| formula | space group | case | functional | remark | result | experimental value |
|---|---|---|---|---|---|---|
| UCoSn5 | P4/mmm | - | HSEsol | - | average DOS within approximately ±0.2 eV of the Fermi level 0.436 states/eV per atom; spin polarization near the Fermi level 27.19 %; largest on-site spin moment 2.178 Bohr magnetons | - |
| monoclinic Ba₂Si₃O₈ | C2/m | in the Sr₂Si₃O₈ lattice | HSE06 | - | theoretical minimum vertical band gap 5.886 eV | - |
| tetragonal PtLaBa | P4/nmm | - | HSE06 | doubtful: it includes the strain energy of another functional's geometry | formation energy from the elements -0.78 eV atom⁻¹ | - |
| cubic CdAuLaCa | F4̄3m | - | PET-OMAD-S (machine-learned potential) | - | Voigt–Reuss–Hill shear modulus 22.00 GPa; modulus of elasticity (Hill average) 58.30 GPa; elastic modulus C11 77.36 GPa; elastic modulus C12 44.56 GPa; elastic modulus C44 26.78 GPa; Poisson's ratio (Voigt–Reuss–Hill average) 0.325 | - |
| cubic BiSnCaBaO₆ | F4̄3m | - | MACE-MPA-0 (machine-learned potential) | - | formation energy from the elements -2.03 eV atom⁻¹ | - |
| tetragonal Pt₂ZrSi₂ | I4/mmm | - | PBEsol | without LO-TO splitting | top zone-centre optical mode 551 1/cm | - |
| NbSn2Te6 | C2/m | - | HSE06 | doubtful: it includes the strain energy of another functional's geometry | formation energy from the elements -0.17 eV atom⁻¹ | - |
| HfNb2N | P4/nmm | - | PET-OMAD-S (machine-learned potential) | - | Voigt–Reuss–Hill shear modulus 56.04 GPa; modulus of elasticity (Hill average) 152.4 GPa; elastic modulus C11 267.4 GPa; elastic modulus C12 146.1 GPa; elastic modulus C13 137.9 GPa; elastic modulus C33 254.8 GPa | - |
| monoclinic TiZrSr₂O₆ | C2/m | - | HSE06 | - | formation energy from the elements -3.34 eV atom⁻¹ | - |
| Ag8Al | I4/mmm | - | vdW-DF2 | doubtful | average DOS within approximately ±0.2 eV of the Fermi level 0.334 states/eV per atom | - |
| monoclinic TaScO₄ | P2₁ | applied [100]–[010] shear of +4.5% | LAK | doubtful | electron band mass 2.99 m_e | - |
| tetragonal Mo₅W₄Al | P4/mmm | - | PBEsol | - | V/N 15.4 Å³/atom | - |
| MgCd3S2Se2 | R3m | +3% biaxial strain in the (0001) plane | HSE06 | - | theoretical minimum vertical band gap 1.218 eV; strain energy 14.06 meV atom⁻¹; ⟨σ∥⟩ (tension positive) 3.645 GPa | - |
| La2Ru3Pd4 | Fmmm | - | MACE-MPA-0 (machine-learned potential) | - | lowest q = 0 optical phonon frequency ν_opt (minus sign if imaginary) -25.50 1/cm | - |
| tetragonal AlAgSiTe₄ | I4̄ | uniaxial [001] strain of +2.4% | LAK | - | electron band mass 0.57 m_e | - |
| In4GaPSb4 | R3m | - | PBEsol | - | V/N 31.7 Å³/atom | - |
| rhombohedral NbTaLi₂O₆ | R3 | - | PBEsol | - | V/N 10.5 Å³/atom | - |
| orthorhombic Co₂MoY₂ | Immm | - | PBEsol | - | formation energy from the elements -0.13 eV atom⁻¹ | - |
| rhombohedral Pb₃GeSi₁₀ | R3m | in the Sn₃GeSi₁₀ lattice | r2SCAN | - | mean NN distance 2.385 Å; mean Pb-site bond distance (CN = 4) 2.611 Å | - |
| orthorhombic AuSi₄ | Ccce | - | HSE06 | - | formation energy from the elements 0.36 eV atom⁻¹ | - |
| tetragonal Ga₄V₅ | I4/mmm | +0.75% equibiaxial strain in (001) | r2SCAN | - | out-of-plane strain normal to (001) -0.888 % | - |
| monoclinic TiMgP₂O₈ | C2/m | - | r2SCAN | - | electron band mass 2.66 m_e | - |
| cubic Ba2BiTaO6 | Fm-3m | - | LDA | - | theoretical minimum vertical band gap 2.523 eV | Ba2BiTaO6 (R-3): band gap 3.2 eV (film, 40 nm, optical absorption) |
| orthorhombic CoNiSe₃ | Cmc2₁ | - | PBEsol | - | formation energy from the elements -0.31 eV atom⁻¹ | - |